Computed values

compound & symmetry & system & observed & method & remark & result \\
\hline
tetragonal Al$_{2}$CTe & I-42d, #122 & - & - & DFT-PBEsol & doubtful & mean electronic relative permittivity 9.579; mean lattice thermal conductivity at 300 K 17.65 W/(m K); lattice thermal conductivity across the c axis at 300 K 17.79 W/(m K); lattice thermal conductivity along the c axis at 300 K 17.38 W/(m K); mean lattice thermal conductivity at 300 K with a single isotope of each element 18.88 W/(m K); long-wavelength refractive index (mean over directions) 3.095 \\
rhombohedral TiCaO$_{3}$ & R-3, #148 & - & TiCaO3 (Pnma): formation enthalpy -1660.6 kJ/mol (298 K) & TM & - & formation energy -3.21 eV/atom \\
orthorhombic PdTa$_{2}$ & Fmmm, #69 & - & - & DFT (r2SCAN) & - & phonon-limited resistivity at 300 K 19.7 μΩ cm \\
orthorhombic Ti$_{2}$ZrNbN$_{4}$ & Pmm2, #25 & - & - & hybrid DFT (HSE06) & - & computed band gap 0.00 eV \\
orthorhombic TiHf$_{4}$Sc & Amm2, #38 & (100) in-plane biaxial strain of +1.2% & - & DFT (r2SCAN) & - & volume 22.0 Å³/atom \\
trigonal W$_{3}$Ru$_{2}$CN$_{4}$ & P3m1, #156 & - & - & WC & - & net magnetic moment 0.05 μB/atom \\
anatase-type TaNO & - & (001) in-plane biaxial strain of -4.5% & unstrained TaNO (P21/c): volume 10.76 Å³/atom (diffraction) & PET-MAD-S 1.6+D3(BJ) (machine-learned potential) & - & volume 12.6 Å³/atom \\
Zr2CAs & P63/mmc & - & - & DFT-PBEsol & - & formation energy -1.07 eV/atom \\